When Nb3MnFe2 (P4/mmm) is calculated with PBEsol+SOC, the electronic DOS in a window of about ±0.2 eV centered on the Fermi energy is 0.729 states/eV per atom, the maximum local spin moment is 1.249 μB and the largest single-atom μ_orb (magnitude) is 0.032 μB.

We ran vdW-DF2 on Al5N4P (No. 119) and found that its electronic DOS in a window of about ±0.2 eV centered on the Fermi energy is 0.031 states/eV per atom.

We ran r2SCAN on HfGeN2O (No. 9) (-1.5% (001) biaxial strain, out-of-plane dimension fixed) and found that its electron effective mass is 0.59 m0.

We ran LAK on RuRbS2 (No. 15) (remark: doubtful: it includes the strain energy of another functional's geometry) and found that its formation enthalpy is -0.9 eV atom⁻¹.

When CrB-type NiB is calculated with optB88-vdW, the electronic DOS in a window of about ±0.2 eV centered on the Fermi energy is 0.290 states/eV per atom and the mean Fermi velocity ⟨vF⟩ is 4.489 10⁵ m/s.

When unstrained CdZnSe2 (alloy, F-43m) is measured, the band gap is 2.1 eV (experimental value quoted from Adachi's 2009 compilation). When CdZnSe2 (P3m1) (-3.6% biaxial strain in the (0001) plane) is calculated with r2SCAN, the calculated energy gap is 1.1 eV.

We ran PET-OMAD-S (machine-learned potential) on SnLuY (No. 129) and found that its elastic stiffness c44 is 27.58 GPa, its Poisson's ratio (Hill) is 0.281, its longitudinal wave velocity of the polycrystalline aggregate is 3.575 km/s, its shear sound speed (polycrystalline) is 1.972 km/s and its θD from the mean sound velocity is 218.3 K.

When AlFe2V (No. 123) is calculated with MGGAC, the electronic DOS in a window of about ±0.2 eV centered on the Fermi energy is 0.249 states/eV per atom and the mean Fermi velocity ⟨vF⟩ is 2.545 10⁵ m/s.

When AuW3 (No. 223) (+0.8% uniaxial deformation along [111]) is calculated with r2SCAN+SOC, the elastic strain energy is 0.279 meV/atom and the applied uniaxial stress (σ > 0 for tension) is 0.745 GPa.

When La6MoO12 (R-3) is calculated with DD-r2SCANH, the calculated energy gap is 4.3 eV.

When CoIr2Mo (No. 40) is calculated with PET-OMat-S (machine-learned potential), the softest optical mode frequency at q = 0 (negative if unstable) is 94.06 cm^-1.

We ran LDA on AuCuK2Cl6 (No. 139) and found that its calculated smallest direct gap is 0.304 eV.

When ZrW2MoC4 (C2/m) is calculated with PBEsol+DMFT, the maximum dynamically screened moment of a d shell in the paramagnetic state is 0.143 μB, the maximum equal-time d-shell moment is 1.737 μB and the mass enhancement m*/m is 1.052.

When In7P2As4Sb (No. 160) is calculated with PET-OMAD-S+D3(BJ) (machine-learned potential), the compression modulus is 58 GPa.

As measured, unstrained Co2B (I4/mcm) has a volume of 8.85 Å³/atom (diffraction). When Co2B (No. 140) (+0.5% uniaxial deformation along [110]) is calculated with PET-OMat-S (machine-learned potential), the volume per atom is 9 Å³/atom.

When MnCa2Cl6 (No. 148) is calculated with PBEsol+U+SOC, the magnetic moment is 0.6 μB per atom.